Crystal & Space group & Case & Functional & Remark & Result & experimental value \\
\hline
W$_2$V$_3$B$_4$C$_3$(10$\bar{1}$1) slab & P$\bar{6}$m2 & - & DFT (r2SCAN) & - & γ$_{surf}$ 2.95 J m-2 & - \\
AgTlK$_4$S$_4$ & I222 & - & DFT (r2SCAN) & - & net magnetization 0.00 Bohr magnetons per atom & - \\
Fe$_5$Mn$_4$ & P$\bar{3}$m1 & - & DFT (r2SCAN) & - & D$_{calc}$ 7.49 g/cm3; energy above the convex hull of competing phases 100 meV atom⁻¹; E$_{coh}$ per atom 3.93 eV atom⁻¹; electronic DOS g(E$_F$) 0.84 per eV per atom & - \\
Ti3SiO8 & P21/c & - & r²SCAN+U & - & atomic volume 9.8 Å³ per atom & - \\
SnCu$_3$Li$_7$Na$_4$Te$_9$(7 1 0) slab & C222$_1$ & - & DFT (r2SCAN) & perhaps lowered by a distortion & γ$_{surf}$ 0.34 J m-2 & - \\
Zr2TiO6 & I41/amd & - & hybrid DFT (HSE06) & - & calculated E$_g$ (direct) 3.99 eV & - \\
HfNa$_5$P$_3$ & P2$_1$/c & - & hybrid DFT (HSE06) & - & atomic volume 22.7 Å³ per atom & - \\
L10 PtCo & P4/mmm & - & DFT (r2SCAN) & - & largest atomic magnetic moment 2.20 μ_B; J$_s$ 1.07 T; magnitude of the spin polarization at the Fermi level 59 %; energy of the lowest non-ferromagnetic order relative to the ferromagnetic state 25 meV per magnetic atom & ordered moment 1.7 μB (for Co, on a powder), net moment 1.2 μB/atom \\
RuB3 & P-3m1 & - & DFT (r2SCAN) & - & net magnetization 0.00 Bohr magnetons per atom & - \\
Ga$_2$Ni$_3$Ge & C2/m & - & DFT (r2SCAN) & - & D$_{calc}$ 8.25 g/cm3; energy above the convex hull of competing phases 50 meV atom⁻¹; E$_{coh}$ per atom 4.23 eV atom⁻¹; electronic DOS g(E$_F$) 0.41 per eV per atom & - \\
ilmenite BiNaO$_3$ & R$\bar{3}$ & - & DFT (r2SCAN) & - & E$_f$ -1.28 eV atom⁻¹ & - \\
ZrHfFeS$_5$ & C2/m & - & r²SCAN+rVV10 & - & largest atomic magnetic moment 3.42 μ_B; energy of the lowest non-ferromagnetic order relative to the ferromagnetic state -68 meV per magnetic atom & - \\
VTiZrO$_6$ & Pca2$_1$ & - & r²SCAN+U & the magnetic order is undecided & largest atomic magnetic moment 0.77 μ_B & - \\
RbCdInBi2 & P21/m & (101) surface & r²SCAN+rVV10 & - & vacuum work function 4.04 eV & - \\
YCoGe2 & Cmcm & (111) surface, no spin & DFT (r2SCAN) & - & vacuum work function 3.90 eV & - \\
aragonite CaCO3 & Pnma & - & DD-r²SCANH & - & DD-r²SCANH E$_g$(min. direct) − E$_g$(fundamental) 0.01 eV & - \\
Ta$_2$FeMnBa$_4$O$_{12}$ & P4$_2$/mmc & - & DFT (r2SCAN) & - & energy of the lowest non-ferromagnetic order relative to the ferromagnetic state -52 meV per magnetic atom & - \\
GaMoO2 & P2/m & - & DFT (r2SCAN) & - & D$_{calc}$ 6.72 g/cm3; energy above the convex hull of competing phases 166 meV atom⁻¹; E$_{coh}$ per atom 5.09 eV atom⁻¹ & - \\
MoLaN$_3$ & R3c & - & DFT (r2SCAN) & - & net magnetization 0.00 Bohr magnetons per atom & - \\
Sn$_2$Sr$_5$Ge & I4/mcm & - & DFT (r2SCAN) & - & E$_f$ -0.67 eV atom⁻¹ & - \\
Ni$_5$Fe$_5$Si$_6$ & Amm2 & - & DFT (r2SCAN) & - & largest atomic magnetic moment 2.40 μ_B; J$_s$ 0.00 T; magnitude of the spin polarization at the Fermi level 0.00 %; energy of the lowest non-ferromagnetic order relative to the ferromagnetic state -37 meV per magnetic atom & - \\
Ga$_6$Zn$_2$Rh$_7$Co$_4$Ge & P4/mmm & - & DFT (r2SCAN) & - & D$_{calc}$ 10.04 g/cm3; energy above the convex hull of competing phases 66 meV atom⁻¹; E$_{coh}$ per atom 4.51 eV atom⁻¹; electronic DOS g(E$_F$) 0.40 per eV per atom & - \\
Co2FeRuS5 & I-4 & - & r²SCAN+rVV10 & - & D$_{calc}$ 5.17 g/cm3; energy above the convex hull of competing phases 86 meV atom⁻¹; E$_{coh}$ per atom 4.62 eV atom⁻¹; electronic DOS g(E$_F$) 0.20 per eV per atom & - \\
IrSrO$_4$ & P2$_1$/c & - & DFT (r2SCAN) & - & G 30 GPa; Young's modulus of elasticity 76 GPa & - \\